{"compound": "Bi₂ZrWO₈", "space_group": "C2", "system": "-2.4% (010) biaxial strain", "method": "PBE", "calculated minimum vertical band gap [eV]": 2.082}
{"compound": "MnTa2W2Cr", "space_group": "C2/m", "method": "PBE", "volume [A^3/atom]": 15.6}
{"compound": "TiWAl₂", "space_group": "Cmmm", "method": "MS2", "calculated electronic band gap [eV]": 0.00}
{"compound": "orthorhombic Cu₃AsS₄", "system": "-1.6% (001) biaxial strain", "method": "r²SCAN", "elastic strain energy [meV/atom]": 5.446, "average in-plane stress (tensile positive) [GPa]": -2.804}
{"compound": "Ca₃GeS", "space_group": "Imma", "system": "uniaxial [010] strain of -4.5%", "method": "r²SCAN", "longest Ca–neighbour distance in the first coordination sphere [Å]": 2.904, "average transverse strain [%]": 0.949}
{"compound": "C15 CaAl2", "space_group": "Fd-3m", "method": "r²SCAN", "volume [A^3/atom]": 21.2, "observed": "volume = 21.49 Å³/atom (diffraction)"}
{"compound": "Pd₂CoNi", "space_group": "P6̄m2", "method": "EAM (force field)", "C44 [GPa]": 38.69, "Poisson's ratio ν_H in the Hill approximation": 0.361, "longitudinal acoustic velocity (polycrystalline average) [km/s]": 4.711, "S-wave velocity of the polycrystalline material [km/s]": 2.195, "θ_D^el [K]": 311.1}
{"compound": "Sc₃RuIr₂P₃", "space_group": "Amm2", "system": "+2% (010) biaxial strain", "method": "r²SCAN", "average DOS within approximately ±0.2 eV of the Fermi level [states/eV per atom]": 0.458, "elastic strain energy [meV/atom]": 13.16, "average in-plane stress (tensile positive) [GPa]": 6.901}
{"compound": "Al2AsSb", "space_group": "R3m", "system": "+2% uniaxial strain along [11-20], other dimensions held", "method": "r²SCAN", "elastic strain energy [meV/atom]": 3.722, "uniaxial stress σ (positive in tension) [GPa]": 2.255}
{"compound": "scandium orthoaluminate (ScAlO₃)", "space_group": "R3c", "method": "MACE-MPA-0 (machine-learned potential)", "isotropic shear modulus μ (Hill approximation) [GPa]": 102.8, "Young's modulus E in the Hill approximation [GPa]": 259.0, "C11 [GPa]": 367.7, "C12 [GPa]": 159.9, "C13 [GPa]": 91.54, "C33 [GPa]": 249.1, "observed": "ScAlO3 (perovskite, Pnma): shear modulus = 140 GPa (isotropic aggregate)"}
{"compound": "ordered FeCuIn₀.₅Al₀.₅", "space_group": "P6̄m2", "system": "external pressure of 2.5 GPa", "method": "PBE", "Fermi-level density of states [states/eV per atom]": 0.999, "spin polarization near the Fermi level [%]": -65.04, "maximum atom-resolved spin moment [μB]": 2.347}
{"compound": "AlB₃N₂P₂", "space_group": "R3m", "method": "GFN1-xTB (tight binding)", "C44 [GPa]": 98.54}
{"compound": "ordered ScIn₀.₅Ga₀.₅O₃", "space_group": "R3", "system": "+1.5% (0001) biaxial strain", "method": "PBEsol", "elastic strain energy [meV/atom]": 5.260, "average in-plane stress (tensile positive) [GPa]": 5.113}
{"compound": "CdHg2Te3", "space_group": "Imm2", "system": "-1.2% biaxial strain in the (001) plane", "method": "MACE-MPA-0 (machine-learned potential)", "elastic strain energy [meV/atom]": 1.227, "average in-plane stress (tensile positive) [GPa]": -0.450}
{"compound": "tin(IV) oxide (SnO₂)", "space_group": "P3₁21", "method": "LDA", "volume [A^3/atom]": 14.7, "observed": "SnO2 (P42/mnm): volume = 11.91 Å³/atom (diffraction)"}
{"compound": "ordered Sc₀.₆Al₀.₂Ga₀.₂N", "space_group": "Imm2", "system": "+1.5% (010) biaxial strain", "method": "r²SCAN", "lowest zone-center optical phonon frequency (negative if imaginary) [1/cm]": 93.72, "mean electronic dielectric constant ε_∞": 8.050, "directionally averaged long-wavelength refractive index": 2.837}